{"compound": "C2H2BClF3N", "space_group": "P-1", "system": "at 1.5 GPa", "method": "LDA", "theoretical smallest direct gap [eV]": 4.338}
{"compound": "silver thioaluminate", "space_group": "Pna2_1", "observed": "AgAlS2 (P3m1): volume = 18.14 Å³/atom (diffraction)", "method": "HSE12s", "volume [Å³/atom]": 21.5}
{"compound": "IrMnO4", "space_group": "P2/m", "system": "-1% biaxial strain in the (100) plane", "method": "mBEEF", "remark": "doubtful", "net moment [μB/atom]": 0.35}
{"compound": "LiRuNiGa", "space_group": "F-43m", "method": "PBEsol+DMFT", "largest lasting moment of a d shell in the paramagnet [μB]": 0.188, "largest instantaneous moment of a d shell [μB]": 1.441, "mass enhancement of the quasiparticles": 1.338}
{"compound": "LuNi5", "space_group": "P6/mmm", "method": "PBEsol", "density of states within about 0.2 eV of the Fermi level [states/eV per atom]": 1.081, "spin polarisation near the Fermi level [%]": -17.81, "largest spin moment on one atom [μB]": 0.332}
{"compound": "PtCo2", "space_group": "C2/m", "system": "spins 90° spiral", "method": "PBEsol", "mean distance to the nearest neighbour [Å]": 2.468}
{"compound": "CuCo4Ti", "space_group": "F-43m", "method": "SevenNet-l3i5 (machine-learned potential)", "lowest optical phonon at the zone centre (negative if imaginary) [cm⁻¹]": 37.67}
{"compound": "Sb2Se2Te", "space_group": "R-3m", "system": "+1% uniaxial strain along [0001]", "observed": "unstrained Sb2Se2Te (R3m): volume = 28.79 Å³/atom (diffraction)", "method": "r2SCAN+D4", "volume [Å³/atom]": 29.2}
{"compound": "Co3Mn2", "space_group": "R-3m", "method": "PBEsol", "density of states within about 0.2 eV of the Fermi level [states/eV per atom]": 1.299, "spin polarisation near the Fermi level [%]": 10.54, "largest spin moment on one atom [μB]": 2.340}
{"compound": "ordered Ga0.5Al0.5P0.5As0.5", "space_group": "Pmm2", "system": "+0.75% biaxial strain in the (100) plane", "method": "HSE06", "theoretical smallest direct gap [eV]": 2.163}
{"compound": "Zn6HgTe7", "space_group": "I-4m2", "method": "Stillinger-Weber (force field)", "elastic constant C44 [GPa]": 21.21, "Poisson's ratio (Hill average)": 0.332, "longitudinal speed of sound in a polycrystal [km/s]": 3.512, "transverse speed of sound in a polycrystal [km/s]": 1.762, "elastic Debye temperature [K]": 191.3}
{"compound": "Co5Ru4", "space_group": "I4/mmm", "method": "GAM", "volume [Å³/atom]": 12.5}
{"compound": "AlW3Nb3Ti", "space_group": "R3", "system": "+0.75% uniaxial strain along [11-20]", "method": "MACE-MPA-0 (machine-learned potential)", "energy relative to the unstrained cell [meV/atom]": 0.443, "uniaxial stress, positive in tension [GPa]": 1.128}
{"compound": "MoHgBa2O6", "space_group": "Fm-3m", "method": "vdW-DF3-opt1", "shear modulus (Hill average) [GPa]": 34.40, "Young's modulus (Hill average) [GPa]": 94.69, "elastic constant C11 [GPa]": 173.3, "elastic constant C12 [GPa]": 104.4, "elastic constant C44 [GPa]": 34.38}
{"compound": "Pd2Co3V", "space_group": "C2/m", "system": "on the lattice of VCo3Ni2", "method": "PBEsol", "net moment [μB/atom]": 0.04}
{"compound": "NiPtFeSi3", "space_group": "Pmm2", "method": "mBEEF", "volume [Å³/atom]": 13.3}
{"compound": "YCaSe2", "space_group": "R-3m", "method": "RPA@r2SCAN", "remark": "doubtful: it includes the strain energy of another functional's geometry", "energy of formation [eV/atom]": -2.09}
{"compound": "VWMo2Se5Te3", "space_group": "Pm", "method": "rev-vdW-DF2", "remark": "doubtful: the average over energy may be far from the value at the Fermi level itself, and can even change the other way", "density of states within about 0.4 eV of the Fermi level [states/eV per atom]": 0.463}
{"compound": "ordered Hg0.8Zn0.2Se0.2Te0.8", "space_group": "I-4m2", "system": "-1% biaxial strain in the (001) plane", "method": "r2SCAN", "lattice constant a [Å]": 4.484, "lattice constant c [Å]": 32.50, "density [g/cm³]": 7.406, "mean distance to the nearest neighbour [Å]": 2.742, "shortest distance from Te to its first shell of neighbours [Å]": 2.671, "longest distance from Te to its first shell of neighbours [Å]": 2.833}
{"compound": "InHg2LiSe2S2", "space_group": "P-4", "system": "+1% biaxial strain in the (001) plane", "method": "PBEsol", "mean electron mass [m_e]": 0.09}
{"compound": "NiIrFeTa", "space_group": "Pmmm", "method": "PBEsol+DMFT", "largest lasting moment of a d shell in the paramagnet [μB]": 0.959, "largest instantaneous moment of a d shell [μB]": 1.951, "mass enhancement of the quasiparticles": 2.016}
{"compound": "Ga5CuRu4", "space_group": "P4/mmm", "method": "HSE06", "elastic constant C33 [GPa]": 316.2, "elastic constant C44 [GPa]": 85.00, "Poisson's ratio (Hill average)": 0.291, "longitudinal speed of sound in a polycrystal [km/s]": 5.568, "transverse speed of sound in a polycrystal [km/s]": 3.022, "elastic Debye temperature [K]": 421.9}
{"compound": "CsLaIn2Cl6", "space_group": "R3", "method": "HSE06", "theoretical smallest direct gap [eV]": 4.665, "hole mass (harmonic mean over directions) [m_e]": 1.499}
{"compound": "Pb11Sn2Si", "space_group": "R3m", "method": "r2SCAN", "density [g/cm³]": 7.691, "mean distance to the nearest neighbour [Å]": 2.909, "lattice constant a [Å]": 4.787, "lattice constant c [Å]": 83.06, "mean distance from the Pb site to its 4 nearest neighbours [Å]": 2.964}